With DFT-LDA, we obtain for AlRh<sub>2</sub>Zn in Fm-3m (remark: without LO-TO splitting) a top optical phonon of 312 cm-1.

With r2SCAN meta-GGA, we obtain for chalcopyrite BeSiN2 in I-42d (+1% biaxial strain in the (110) plane) a volume of 8.5 Å³/atom. As measured, unstrained BeSiN2 (Pna21) has a volume of 8.36 Å³/atom (diffraction).

With sX-LDA, we obtain for NiAs-type BaO in P63/mmc (-3% biaxial strain in the (11-20) plane, other dimensions held) a calculated smallest direct gap of 3.473 eV, an energy relative to the unstrained cell of 26.45 meV/atom and a mean in-plane stress, positive in tension of -7.248 GPa. Measurements on unstrained BaO (NaCl type, Fm-3m) find a smallest direct gap of 3.98 eV (single crystal, 2 K, direct gap at X point).

Calculations on Cd<sub>4</sub>Se<sub>7</sub>Zn<sub>3</sub> in R3m with DFT (PBEsol) yield a lowest optical phonon at the zone centre (negative if imaginary) of 20.94 cm⁻¹, a mean lattice thermal conductivity at 300 K of 4.113 W/(m K), a lattice thermal conductivity across the c axis at 300 K of 4.296 W/(m K), a lattice thermal conductivity along the c axis at 300 K of 3.747 W/(m K) and a mean lattice thermal conductivity at 300 K with a single isotope of each element of 4.190 W/(m K).

With DFT (PBEsol), we obtain for CCa<sub>2</sub>Ge<sub>2</sub>Os<sub>2</sub> in C2/m a density of states within about 0.2 eV of the Fermi level of 0.352 states/eV per atom, a shear modulus (Hill average) of 54.47 GPa, a Young's modulus (Hill average) of 137.6 GPa, a Poisson's ratio (Hill average) of 0.263, a longitudinal speed of sound in a polycrystal of 4.533 km/s and a transverse speed of sound in a polycrystal of 2.570 km/s.

Calculations on AsBeNa in P-6m2 with PBEsol+D3(BJ) yield a hole mass (harmonic mean over directions) of 0.489 m_e.

Calculations on Au<sub>2</sub>Cu<sub>2</sub>Mo in P-3m1 with DFT (PBEsol) yield a bulk modulus of 182 GPa.

Calculations on Cu<sub>2</sub>GaGeLa in I4mm (in the LaRh<sub>2</sub>GaGe lattice) with r2SCAN meta-GGA yield a density of states within about 0.2 eV of the Fermi level of 0.366 states/eV per atom, a Drude plasma energy (mean over directions) of 5.228 eV, a Drude plasma energy (in the basal plane) of 4.864 eV, a Drude plasma energy (along c) of 5.889 eV, a resistivity times mean free path, ρλ (mean over directions) of 13.91 10⁻¹⁶ Ω m² and a resistivity times mean free path, ρλ (in the basal plane) of 15.47 10⁻¹⁶ Ω m².

Calculations on ordered Hf<sub>0.25</sub>Ti<sub>0.75</sub>C in Cmmm with r2SCAN meta-GGA yield a volume of 10.8 Å³/atom.

Calculations on Nb<sub>2</sub>Pd<sub>3</sub> in Immm with DFT-LDA (remark: doubtful: it includes the strain energy of another functional's geometry) yield an energy of formation of -0.36 eV/atom.

Calculations on AgCLa<sub>2</sub>Ru in P4/mmm with SevenNet-0 (machine-learned potential) yield a lowest optical phonon at the zone centre (negative if imaginary) of -47.97 cm⁻¹.

With M05, we obtain for Bi<sub>2</sub>Ca<sub>2</sub>O<sub>7</sub> in C2/m a calculated band gap of 3.63 eV.